Simulation summary

formula; space group; method; remark; result; experiment
B4FeW5; P4/m; PBE; -; "largest local moment 1.72 Bohr magnetons; saturation magnetisation μ_0M_s 0.19 T; magnitude of the spin polarization at the Fermi level 13 %; energy of the lowest non-ferromagnetic order relative to the ferromagnetic state 6 meV per magnetic atom"; -
O13Pb3Tc2W2; Cm; r²SCAN+U; -; "largest local moment 1.43 Bohr magnetons; saturation magnetisation μ_0M_s 0.00 T; energy of the lowest non-ferromagnetic order relative to the ferromagnetic state -82 meV per magnetic atom"; -
La2NiO6Tc; P21/c; r²SCAN+U; -; "largest local moment 1.64 Bohr magnetons; energy of the lowest non-ferromagnetic order relative to the ferromagnetic state -105 meV per magnetic atom"; -
CrFeN4Sc2; C2; HSE06+D3; -; "largest local moment 3.83 Bohr magnetons; saturation magnetisation μ_0M_s 0.00 T"; -
Be4Ga3Mn9; P4/mmm; r2SCAN; -; "largest local moment 3.73 Bohr magnetons; saturation magnetisation μ_0M_s 1.18 T; magnitude of the spin polarization at the Fermi level 55 %; energy of the lowest non-ferromagnetic order relative to the ferromagnetic state -38 meV per magnetic atom"; -
AsPuTe; P4/nmm; r²SCAN+rVV10; -; "largest local moment 4.81 Bohr magnetons; saturation magnetisation μ_0M_s 0.00 T; magnitude of the spin polarization at the Fermi level 0.0 %; energy of the lowest non-ferromagnetic order relative to the ferromagnetic state -14 meV per magnetic atom"; -
Cl6FeZr; P-31c; PBE; -; "largest local moment 3.46 Bohr magnetons; saturation magnetisation μ_0M_s 0.00 T; energy of the lowest non-ferromagnetic order relative to the ferromagnetic state -14 meV per magnetic atom"; -
CrS2Zr; P-3m1; r2SCAN; the magnetic order is undecided; "largest local moment 3.52 Bohr magnetons; saturation magnetisation μ_0M_s 0.68 T; magnitude of the spin polarization at the Fermi level 21 %; energy of the lowest non-ferromagnetic order relative to the ferromagnetic state 3.8 meV per magnetic atom"; -
FeCl2·2H2O; Cm; r²SCAN+U+rVV10; -; "largest local moment 3.42 Bohr magnetons; saturation magnetisation μ_0M_s 0.00 T; energy of the lowest non-ferromagnetic order relative to the ferromagnetic state -31.2 meV per magnetic atom"; FeH4(ClO)2 (C2/m): saturation moment per atom = 0.4722 μB (in a saturating field, 4 K, static-field magnetization)
In2Mn7O10; R3m; r²SCAN+U; -; "largest local moment 4.06 Bohr magnetons; saturation magnetisation μ_0M_s 0.23 T; magnitude of the spin polarization at the Fermi level 47 %; energy of the lowest non-ferromagnetic order relative to the ferromagnetic state -62 meV per magnetic atom"; -
AsCsMn; P4/nmm; r²SCAN+rVV10; -; "largest local moment 4.09 Bohr magnetons; saturation magnetisation μ_0M_s 0.00 T; energy of the lowest non-ferromagnetic order relative to the ferromagnetic state -337 meV per magnetic atom"; ordered moment = 4.07 μB (powder, for Mn, 10 K, neutron diffraction)
Cl5CsW; C2/m; r²SCAN+rVV10; -; "largest local moment 1.11 Bohr magnetons; saturation magnetisation μ_0M_s 0.00 T; energy of the lowest non-ferromagnetic order relative to the ferromagnetic state -64 meV per magnetic atom"; -